crystal	symmetry	system	experiment	functional	remark	result
Hf₂Zr₂Se₅Te₃	Pm, no. 6	+2.4% biaxial strain in the (100) plane	-	PBE+D3(BJ)	-	N(E) within ~0.4 eV of EF 0.205 states/eV per atom; strain energy 6.444 meV per atom; mean in-plane stress σ∥ (positive = tensile) 1.620 GPa
AlB2-type NbB₂	-	-	-	r²SCAN	-	bulk modulus B0 297 GPa
RuPtNi2	R-3m	-	-	PET-OMat-S (machine-learned potential)	-	Voigt–Reuss–Hill shear modulus 104.9 GPa; Hill-averaged Young's modulus 272.9 GPa; single-crystal elastic constant C11 405.6 GPa; single-crystal elastic constant C12 164.9 GPa; single-crystal elastic constant C13 130.9 GPa; single-crystal elastic constant C33 387.5 GPa
spinel CdIn₂S₄	-	-	volume = 22.48 Å³/atom (diffraction)	DFT-LDA	-	atomic volume 22.5 A^3/atom
PbSn	I-4m2	-	-	GGA-PBE	-	calculated energy band gap 0.00 eV
Ag₃Cu₅O₄	Cm, no. 8	+0.8% uniaxial strain along [001]	-	GGA-PBEsol	-	largest O–ligand distance in the first coordination shell 1.840 angstrom; mean ε_trans -0.403 %
Y₂TaPO₈	Cm, no. 8	-	-	SevenNet-l3i5 (machine-learned potential)	-	formation energy -2.83 eV atom⁻¹
CuGaSe2	Pmn21	-	CuGaSe2 (chalcopyrite, I-42d): band gap = 1.68 eV (300 K)	GGA-PBE	-	calculated energy band gap 0.00 eV
SnAs	R3m, no. 160	on the lattice of BiAs	-	BLYP	doubtful: it relaxed to a cell whose proportions differ from the given one's by over 8%	N(E) within ~0.2 eV of EF 0.681 states/eV per atom; average vF 5.547 10⁵ m/s
NaCl-type CdTe	-	-1.5% uniaxial strain along [110]	unstrained CdTe (F-43m): density = 5.84 g/cm³	r²SCAN	-	density ρ 7.112 g/cm^3; average nearest-neighbor distance 3.030 angstrom; minimum first-shell distance around Cd 3.030 angstrom; largest Cd–ligand distance in the first coordination shell 3.052 angstrom; mean ε_trans 0.509 %
L12 NbCo₃	-	at 7.5 GPa	-	DFT-LDA	-	single-crystal elastic constant C44 200.0 GPa; νH 0.282; polycrystalline P-wave velocity 7.231 km/s; transverse elastic wave velocity in the polycrystal 3.981 km/s; elastic-constant Debye temperature TD 592.8 K
GaAlN2	R3m	+0.75% uniaxial strain along [11-20]	-	GGA-PBEsol	-	atomic volume 11.0 A^3/atom